{"compound": "Zn2PI", "system": "sheet", "method": "HSE06", "calculated smallest direct gap [eV]": 2.053}
{"compound": "SbNbCS", "space_group": "Imm2", "method": "PBEsol", "volume [Å³/atom]": 16.6}
{"compound": "Al₂AsP", "space_group": "P3m1", "system": "4/4 superlattice", "method": "PBE", "mean electron effective mass [m_e]": 0.38}
{"compound": "Al₃PSbAs", "space_group": "Pmm2", "system": "1/1 superlattice", "method": "MACE-MPA-0 (machine-learned potential)", "elastic Debye temperature [K]": 358.8}
{"compound": "Fe2PtB3", "space_group": "Cmcm", "method": "PBE", "remark": "not the ground state", "formation energy [eV/atom]": -0.16}
{"compound": "AgCuIn₂Se₂S₂", "space_group": "P4̄", "system": "2/2 superlattice", "method": "PBE", "formation energy [eV/atom]": -0.44}
{"compound": "SnPtSSeTe2", "space_group": "P3m1", "system": "1 + 1 superlattice", "method": "PBE+D3(BJ)", "density [g/cm³]": 7.974, "mean distance to the nearest neighbour [Å]": 2.687, "lattice constant a [Å]": 3.946, "lattice constant c [Å]": 10.50, "mean distance from Pt to its 6 nearest neighbours [Å]": 2.621, "mean distance from Sn to its 6 nearest neighbours [Å]": 2.810}
{"compound": "MoTe₂", "system": "2D sheet, parallel bilayer, Te-on-Te stacking", "method": "r2SCAN", "ionization energy [eV]": 4.99}
{"compound": "HfZrCoP", "space_group": "Pm", "system": "1/1 superlattice", "method": "r2SCAN", "density of states within about 0.4 eV of the Fermi level [states/eV per atom]": 0.716}
{"compound": "Cd₃HgSe₂Te₂", "space_group": "P3m1", "method": "LDA", "volume [Å³/atom]": 30.6}
{"compound": "CsCl-type CsBr", "space_group": "Pm3̄m", "method": "TPSS", "mean electron effective mass [m_e]": 0.31}
{"compound": "Sb₂SSeTe", "system": "2D sheet, bilayer, parallel stacking, Te over Se", "method": "r²SCAN+D3(BJ)", "remark": "doubtful", "electron affinity [eV]": 5.47}
{"compound": "TaS2", "system": "sheet, two layers, parallel, S over Ta", "method": "PBE+D3(BJ)", "density of states within about 0.2 eV of the Fermi level [states/eV per atom]": 0.734, "binding energy of the two layers [J/m²]": 0.521}
{"compound": "PtS2", "system": "sheet, two layers, parallel, S over a deeper S", "method": "r²SCAN+D3(BJ)+SOC", "electron affinity [eV]": 4.73}
{"compound": "MoSeTe", "system": "sheet, two layers, parallel, Te over a hollow", "method": "r2SCAN", "remark": "doubtful", "ionization energy [eV]": 5.71}
{"compound": "HfWO₄", "space_group": "P2₁", "method": "MACE-MPA-0 (machine-learned potential)", "volume [Å³/atom]": 11.8}
{"compound": "NbNI", "system": "2D sheet, bilayer, parallel stacking, I over Nb", "method": "PBE+D3(BJ)", "work function [eV]": 3.65}
{"compound": "TiVSi₂", "space_group": "Immm", "method": "PBE", "density of states within about 0.4 eV of the Fermi level [states/eV per atom]": 0.651}
{"compound": "ThNBr", "space_group": "P4/nmm", "method": "PBEsol", "remark": "doubtful: it relaxed to a cell whose proportions differ from the given one's by over 8%", "mean electronic relative permittivity": 6.583, "long-wavelength refractive index (mean over directions)": 2.566, "birefringence (extraordinary less ordinary index)": -0.163}
{"compound": "Ge2SnSiO8", "space_group": "P1", "system": "2 + 2 superlattice", "method": "HSEsol", "calculated band gap [eV]": 4.74}
{"compound": "SbNbC₂", "system": "2D sheet, 180°-twisted bilayer, Sb-on-Nb stacking", "method": "PET-OMat-S+D3(BJ) (machine-learned potential)", "binding energy of the two layers [J/m²]": 1.100}
{"compound": "Bi₂Se₂Te", "system": "2D sheet", "method": "PBE0@PBE", "electron affinity [eV]": 4.25}
{"compound": "TiSSe", "system": "sheet, two layers, parallel, Se over Ti", "method": "PBE+D3(BJ)", "density of states within about 0.2 eV of the Fermi level [states/eV per atom]": 0.248, "binding energy of the two layers [J/m²]": 0.440}
{"compound": "NaCl-type CaTe", "method": "GW (G₀W₀@PBEsol)", "calculated band gap [eV]": 2.70, "lab value": "optical gap = 4.1 eV"}
{"compound": "Co6NiPd", "space_group": "Pmm2", "system": "1 + 1 superlattice", "method": "EAM (force field)", "volume [Å³/atom]": 11.7}
{"compound": "GaSe", "system": "2D sheet, 180°-twisted bilayer, Se-on-Ga stacking", "method": "PBE+D3(BJ)", "ionization energy [eV]": 5.47}
{"compound": "Zr2Ta2Si3Ge", "space_group": "Pm", "method": "PBE", "density [g/cm³]": 8.390, "mean distance to the nearest neighbour [Å]": 2.650, "lattice constant a [Å]": 4.845, "lattice constant b [Å]": 3.695, "lattice constant c [Å]": 7.752, "β of the conventional cell [°]": 90.19}
{"compound": "CdZnO₂", "space_group": "P4̄m2", "method": "LDA", "calculated band gap [eV]": 0.00}
{"compound": "Hg₂SeS", "space_group": "P3m1", "method": "PBE", "formation energy [eV/atom]": -0.15}
{"compound": "Fe2CoPt3NiRh", "space_group": "Pmm2", "system": "1 + 1 superlattice", "method": "PBE", "density [g/cm³]": 14.07, "mean distance to the nearest neighbour [Å]": 2.621, "lattice constant a [Å]": 3.807, "lattice constant b [Å]": 3.815, "lattice constant c [Å]": 7.458, "mean distance from Ni to its 12 nearest neighbours [Å]": 2.640}
{"compound": "AlGaPAs", "space_group": "Pmm2", "system": "1/1 superlattice", "method": "HSE06@PBE", "calculated band gap [eV]": 1.89}
{"compound": "C", "system": "sheet, two layers, parallel, C over C", "method": "SCC-DFTB+LJ (tight binding)", "remark": "doubtful: it includes the strain energy of another functional's geometry", "binding energy of the two layers [J/m²]": 0.441}